Calculated properties

SCAN+rVV10 predicts that CuHgTe$_3$Tl (space group Cm) (remark: doubtful: it includes the strain energy of another functional's geometry) has a heat of formation of -0.11 eV/atom.
AM05 predicts that Hf2Ti3Mn (space group R-3m) has a heat of formation of -0.05 eV/atom.
DFT (r2SCAN) predicts that Cu2AlInW4O16 (space group C2) has a heat of formation of -2.13 eV/atom.
RPA@r2SCAN predicts that AsGaSr (space group P3m1) has a heat of formation of -0.80 eV/atom.
OFR2 predicts that β-SrSi2 (space group I41/amd) has a heat of formation of -0.41 eV/atom. Measurements on it find a formation enthalpy of -120.9 kJ/mol (298 K, Knudsen effusion mass spectrometry and weight loss).
hybrid DFT (HSE06) gives HfIn$_3$N$_3$Zr$_5$ (space group Cm) a heat of formation of -1.16 eV/atom.
DFT (r2SCAN) predicts that GaIn$_4$N$_5$ (space group Imm2) has a heat of formation of -0.17 eV/atom.
MS1 gives TiNiSb (space group F-43m) a heat of formation of -0.58 eV/atom.
DFT (PBEsol) predicts that AsB$_5$N$_4$ (space group I$\bar{4}$) has a heat of formation of -0.62 eV/atom.
DFT (r2SCAN) predicts that chalcopyrite CdGeP2 (space group I-42d) has a heat of formation of -0.17 eV/atom. Measurements on CdGeP2 (I-42d) find a formation enthalpy of -97.2 kJ/mol, or -0.252 eV/atom.
hybrid DFT (HSE06) predicts that Se$_4$SnZn$_3$ (space group I$\bar{4}$2m) has a heat of formation of -0.61 eV/atom.
WC gives Ga$_2$Se$_3$ (space group I4$_1$md) a heat of formation of -0.54 eV/atom. Measurements on Ga2Se3 (cubic, F-43m) find a formation enthalpy of -408.8 kJ/mol, or -0.8474 eV/atom (298 K).
DFT (r2SCAN) gives Mo$_4$RuW (space group P4/mmm) a heat of formation of 0.11 eV/atom.
optB88-vdW gives In$_2$N$_4$ScY (space group R$\bar{3}$m) (remark: doubtful: it includes the strain energy of another functional's geometry) a heat of formation of -1.11 eV/atom.
PET-MAD-S 1.6 (machine-learned potential) predicts that AsCa$_4$ClS$_2$ (space group I4/mmm) has a heat of formation of -2.20 eV/atom.
r2SCAN+SOC gives Ag$_3$MgPd$_2$ (space group P6/mmm) a heat of formation of -0.07 eV/atom.
DFT (r2SCAN) predicts that AlN$_2$Sc (space group R3m) has a heat of formation of -1.63 eV/atom.
PET-OMat-S+D3(BJ) (machine-learned potential) gives BeS$_4$Zn$_3$ (space group P$\bar{4}$3m) a heat of formation of -0.93 eV/atom.
optB86b-vdW predicts that Ca$_4$CdPd$_4$Zn (space group C2/m) (remark: doubtful: it includes the strain energy of another functional's geometry) has a heat of formation of -0.68 eV/atom.
DFT-LDA gives AlNiTa (space group P$\bar{6}$m2) a heat of formation of -0.31 eV/atom.
MS2 gives AuGaZr (space group F$\bar{4}$3m) a heat of formation of -0.63 eV/atom.
PET-OMAD-S (machine-learned potential) gives Pt4Se3S (space group I-42m) a heat of formation of -0.31 eV/atom.
DFT (r2SCAN) predicts that CsLuSTe (space group R3m) has a heat of formation of -1.80 eV/atom.
r2SCAN+D3(BJ) gives Ca$_3$F$_2$Sn (space group Cmcm) a heat of formation of -2.53 eV/atom.